Formula & Space group & Case & Functional & Remark & Result & experiment \\
\hline
AgAl & P-6m2, #187 & under +0.8% of biaxial strain in the (0001) plane & PBEsol & doubtful & electronic density of states near the Fermi level (within about 0.4 eV) 0.252 states/eV per atom & - \\
C15 HfFe2 & Fd-3m & Mo substituting for Fe, 1 in 16 & rev-vdW-DF2 & - & electronic density of states near the Fermi level (within about 0.4 eV) 0.920 states/eV per atom; spin polarization near the Fermi level -8.74 %; total spin magnetic moment of the cell 23.17 Bohr magnetons; largest atomic spin magnetic moment 1.891 Bohr magnetons & - \\
Cu2Al3 & P-3m1, #164 & germanium substituting for aluminum (GeAl) (11-fold site), under +1.6% of biaxial strain in the (0001) plane, 1 in 27 & PBE & - & electronic density of states near the Fermi level (within about 0.4 eV) 0.300 states/eV per atom & - \\
ScTiN2 & Pmmn & In substituting for Ti, 1 in 8 & TPSS & - & electronic density of states near the Fermi level (within about 0.4 eV) 0.274 states/eV per atom & - \\
Ir3Co7 & P3m1, #156 & - & LDA & doubtful: the run may have ended in a false, metastable or unconverged electronic or spin state & electronic density of states near the Fermi level (within about 0.4 eV) 1.226 states/eV per atom; spin polarization near the Fermi level -19.09 %; largest atomic spin magnetic moment 1.697 Bohr magnetons & - \\
Si5C & I-4m2 & P substituting for Si (site 2 of 3), 1 in 45 & r2SCAN & - & electronic density of states near the Fermi level (within about 0.4 eV) 0.108 states/eV per atom & - \\
hcp Ni & P63/mmc & Cu substituting for Ni, 4.17% Cu & r2SCAN & - & electronic density of states near the Fermi level (within about 0.4 eV) 1.400 states/eV per atom; spin polarization near the Fermi level -78.18 %; total spin magnetic moment of the cell 16.15 Bohr magnetons; largest atomic spin magnetic moment 0.785 Bohr magnetons & - \\
ZrWAlC & P-6m2 & - & r2SCAN & - & electronic density of states near the Fermi level (within about 0.4 eV) 0.497 states/eV per atom & - \\
Pt & - & substitutional gold dopant (AuPt), 1 in 27 & LAK & doubtful & electronic density of states near the Fermi level (within about 0.4 eV) 1.469 states/eV per atom & - \\
Ni4GeSi3 & R3, #146 & palladium substituting for nickel (PdNi) (next to 1 Ge, 6 Ni and 6 Si), 6.25% Pd & LDA & - & electronic density of states near the Fermi level (within about 0.4 eV) 0.394 states/eV per atom & - \\
TiCrC2 & R-3m, #166 & neutral titanium vacancy (VTi), 28-atom cell & r²SCAN+rVV10 & - & electronic density of states near the Fermi level (within about 0.4 eV) 0.466 states/eV per atom & - \\
TaNbAsP & Imm2 & - & r²SCAN+rVV10 & - & electronic density of states near the Fermi level (within about 0.4 eV) 0.193 states/eV per atom & - \\
Ni2Al5 & C2/m & - & TPSS & - & electronic density of states near the Fermi level (within about 0.4 eV) 0.340 states/eV per atom & - \\
bcc In & - & substitutional cadmium dopant (CdIn), 1 in 32 & r²SCAN+SOC & doubtful & electronic density of states near the Fermi level (within about 0.4 eV) 0.492 states/eV per atom & - \\
Ni2PAs & C2/m, #12 & - & PBEsol & - & electronic density of states near the Fermi level (within about 0.4 eV) 0.491 states/eV per atom & - \\
HfTiSi4 & Amm2, #38 & neutral silicon vacancy (VSi) (site 3 of 4), 30-atom cell & r2SCAN & - & electronic density of states near the Fermi level (within about 0.4 eV) 0.272 states/eV per atom & - \\
Al & - & - & optB88-vdW & - & electronic density of states near the Fermi level (within about 0.4 eV) 0.417 states/eV per atom; Hill-averaged shear modulus G_H 20.62 GPa; VRH-averaged elastic modulus E 56.27 GPa; elastic constant C11 93.33 GPa; elastic constant C12 56.89 GPa; elastic constant C44 22.40 GPa & shear modulus 26.1 GPa (fcc, polycrystal), Young's modulus 69 GPa (bulk), C11 106.8 GPa (single crystal, 300 K), C12 62 GPa (fcc), C44 28.34 GPa (single crystal, 298 K) \\
PtNi2Cu2Al5 & P3m1 & neutral Al vacancy (next to 6 Al, 1 Cu and 4 Ni), 30-atom cell & LDA & - & electronic density of states near the Fermi level (within about 0.4 eV) 0.394 states/eV per atom & - \\
InSn & I-4m2, #119 & - & PBE & - & electronic density of states near the Fermi level (within about 0.4 eV) 0.595 states/eV per atom; highest Γ-point phonon frequency of the simulation cell 123.4 cm⁻¹ & - \\
MgCNi3 & R-3m, #166 & - & r2SCAN & doubtful & electronic density of states near the Fermi level (within about 0.4 eV) 0.654 states/eV per atom & - \\
La3Pt3Bi4 & I-43d, #220 & neutral lanthanum vacancy (VLa), 40-atom cell & PBEsol & - & electronic density of states near the Fermi level (within about 0.4 eV) 0.790 states/eV per atom & - \\
C40 NbSi2 & P6422, #181 & arsenic substituting for silicon (AsSi), 5.56% As & PBEsol & - & electronic density of states near the Fermi level (within about 0.4 eV) 0.329 states/eV per atom & - \\
ZrGeS3Se & P3m1 & P substituting for S (site 2 of 3), 16.7% P & MS2 & - & electronic density of states near the Fermi level (within about 0.4 eV) 0.242 states/eV per atom & - \\
HfTa4C5 & C2/m, #12 & neutral oxygen interstitial defect (O_i), 30-atom cell & r²SCAN+rVV10 & - & electronic density of states near the Fermi level (within about 0.4 eV) 0.252 states/eV per atom & - \\
Si5C3 & Pm, #6 & bismuth substituting for silicon (BiSi) (site 4 of 5), 1 in 20 & LAK & - & electronic density of states near the Fermi level (within about 0.4 eV) 0.152 states/eV per atom & - \\
HfZr4 & P-6m2, #187 & neutral antisite zirconium on the hafnium sublattice (ZrHf), 40-atom cell & PBEsol & - & electronic density of states near the Fermi level (within about 0.4 eV) 1.121 states/eV per atom & - \\
Pd4Ag5Sn3 & P3m1, #156 & - & LDA & - & electronic density of states near the Fermi level (within about 0.4 eV) 0.367 states/eV per atom & - \\
TaNbCo6 & P4/mmm & neutral Nb-on-Ta antisite, 32-atom cell & r²SCAN+rVV10 & - & electronic density of states near the Fermi level (within about 0.4 eV) 0.880 states/eV per atom & - \\
HfZrNb2O8 & Pm, #6 & neutral oxygen vacancy (VO) (next to 2 Nb and 1 Zr), 24-atom cell & PBEsol & - & electronic density of states near the Fermi level (within about 0.4 eV) 0.416 states/eV per atom & - \\
CoAg3 & Pm-3m, #221 & - & PBEsol & doubtful & electronic density of states near the Fermi level (within about 0.4 eV) 1.176 states/eV per atom; spin polarization near the Fermi level -77.14 % & - \\
ZnAg3 & P63/mmc, #194 & - & LDA & doubtful & electronic density of states near the Fermi level (within about 0.4 eV) 0.326 states/eV per atom & - \\
Ti3AlN4 & P-43m, #215 & neutral antisite titanium on the aluminum sublattice (TiAl), 32-atom cell & LDA & - & electronic density of states near the Fermi level (within about 0.4 eV) 0.499 states/eV per atom & - \\